Computed values

## SiBiTe3, tin-for-bismuth substitution (Sn_Bi) in a sheet, 1 out of 6
HSE06 results
IP: 5.1 eV

## Sr2CrTaO6 (space group I4/m), neutral Sr vacancy, 30-atom cell
r2SCAN results
remark: not the ground state
net spin magnetisation per cell: 7 μ_B

## rhombohedral V3InO6 (space group R3)
MACE-MPA-0 (machine-learned potential) results
v_t (polycrystal): 3.276 km/s
Debye temperature Θ_D from the average sound velocity: 490.4 K

## tetragonal Ta4MoC4(100) surface (space group I4/m), thickness t = 3.5 Å
PBEsol results
density of states within about 0.2 eV of the Fermi energy: 0.760 states/eV per atom

## MgZnS2 (space group Pnma), (001) surface, 13.7 Å film
r²SCAN+D3(BJ)-ATM results
IP: 5.9 eV

## tetragonal CeNiSb2 (space group P4/nmm), neutral nickel monovacancy (V_Ni), 32-atom cell, chemical potentials of the pure elements
HSE06 results
remark: doubtful: it includes the strain energy of another functional's geometry
formation energy E_f: 0.4 eV

## orthorhombic ruthenium diboride, aluminum-for-ruthenium substitution (Al_Ru), 1 out of 8
HSE06 results
density of states within about 0.4 eV of the Fermi energy: 0.171 states/eV per atom

## monoclinic Ca2CuS3 (space group C2/m)
PBEsol results
calculated bandgap energy: 0.0 eV

## orthorhombic PbSnSe2(001) surface (space group Cmmm), thickness t = 15.1 Å
r²SCAN+rVV10 results
CBM depth below vacuum: 3.7 eV

## orthorhombic MgZrN2(100) surface (space group Pnma), thickness t = 9.6 Å
PBEsol results
CBM depth below vacuum: 2.4 eV

## tetragonal Pt4AgZn5(110) surface (space group P4/mmm), thickness t = 8.0 Å
r2SCAN results
average nearest-neighbor distance ⟨d_NN⟩: 2.626 Å
slab thickness between the outermost nuclei: 6.263 Å
minimum atomic pair distance r_min: 2.566 Å

## Ge2C (space group I41/amd), (110) surface, 14.7 Å film
HSE06 results
density of states within about 0.2 eV of the Fermi energy: 0.128 states/eV per atom

## hexagonal stannous bromide (SnBr2) (space group P6_3/m), (10-10) slab, thickness t = 14.3 Å
LDA results
CBM depth below vacuum: 4.1 eV

## trigonal Co2Al2Ge (space group P-3m1), neutral germanium monovacancy (V_Ge), 30-atom host supercell
PBEsol results
density of states within about 0.4 eV of the Fermi energy: 0.711 states/eV per atom
spin polarization around the Fermi energy: -11.11 %
net spin magnetisation per cell: 2.501 μ_B
largest atomic spin magnetic moment: 0.376 μ_B

## orthorhombic CdZn2STe2 (space group Imm2), bromine-for-sulfur substitution (Br_S), 1 out of 5
PET-OMAD-S (machine-learned potential) results
substitutional energy: 0.2 eV

## monoclinic InAl3AsSb3(010) surface (space group Cm), thickness t = 8.7 Å
LDA results
CBM depth below vacuum: 4.2 eV

## monoclinic ordered Cd0.125Zn0.875Te (space group Cm), indium-for-zinc substitution (In_Zn) (site 6 of 7), 1 out of 21
PBEsol results
remark: doubtful
substitutional energy: 1.1 eV

## tetragonal VPd2Zn (space group P4/mmm)
SevenNet-l3i5 (machine-learned potential) results
lowest ω_opt(Γ) (< 0 if imaginary): 83.15 cm⁻¹

## orthorhombic CrCoB (space group Fmmm)
r2SCAN results
lattice parameter a: 4.130 Å
unit cell dimension b: 7.053 Å
unit-cell parameter c: 7.333 Å
ρ: 7.571 g cm⁻³
average nearest-neighbor distance ⟨d_NN⟩: 2.129 Å
minimum atomic pair distance r_min: 2.065 Å

## CaPb2O2Cl2, neutral chlorine monovacancy (V_Cl) in a sheet, 35-atom host supercell
HISS results
remark: doubtful
IP: 4.2 eV

## orthorhombic Ti3Pt2NiGe3 (space group Imm2)
HSE06 results
calculated bandgap energy: 1.1 eV

## triclinic GeCr2VSeS5 (space group P1)
PBEsol results
ρ: 4.456 g cm⁻³
average nearest-neighbor distance ⟨d_NN⟩: 2.357 Å
lattice parameter a: 6.068 Å
unit cell dimension b: 6.095 Å
unit-cell parameter c: 6.435 Å
average distance from Se to its 4 nearest neighbors: 2.494 Å

## orthorhombic Mg5Sc3 (space group Cmmm), neutral scandium monovacancy (V_Sc) (8-fold site), 32-atom host supercell
r2SCAN results
density of states within about 0.4 eV of the Fermi energy: 0.838 states/eV per atom

## Y2Pd4Ga3Ge (space group P-4m2), neutral Pd vacancy (site 2 of 3), 30-atom cell, from the pure elements
PET-OMat-S (machine-learned potential) results
formation energy E_f: 1.6 eV

## cubic TiMn2Sb (space group Fm-3m), neutral antimony monovacancy (V_Sb), 32-atom host supercell
r2SCAN results
remark: doubtful
mean outward relaxation of the nearest neighbours around the defect: -0.284 Å
maximum atomic displacement in the host lattice: 0.284 Å

## scheelite-type scandium vanadate
HSE06 results
calculated direct gap E_g,dir: 4.117 eV
expt.: ScVO4 (I41/amd): optical gap = 3.49 eV (77 K, lowest band of the luminescence excitation spectrum)

## tetragonal Ta5Mn4Rh (space group P4/mmm)
r²SCAN+rVV10 results
density of states within about 0.2 eV of the Fermi energy: 0.583 states/eV per atom

## Sc3HfCu2 (space group P4/mmm), neutral Cu vacancy, 24-atom cell
PBEsol results
density of states within about 0.4 eV of the Fermi energy: 1.086 states/eV per atom

## cubic Mg6TiO8 (space group Fm-3m), neutral oxygen monovacancy (V_O) (6-fold site), 30-atom cell, chemical potentials of the pure elements
PBEsol results
formation energy E_f: 6.7 eV

## RuBiAs (space group P21/c)
PBEsol results
remark: without LO-TO splitting
highest optical phonon frequency at Γ: 301 cm⁻¹

## RuPtNi2 (space group P4/mmm), Au substituting for Pt, 1 in 8
HSE06 results
density of states within about 0.4 eV of the Fermi energy: 0.646 states/eV per atom

## Ta3V3Co10 (space group Imm2)
r2SCAN results
density of states within about 0.4 eV of the Fermi energy: 1.010 states/eV per atom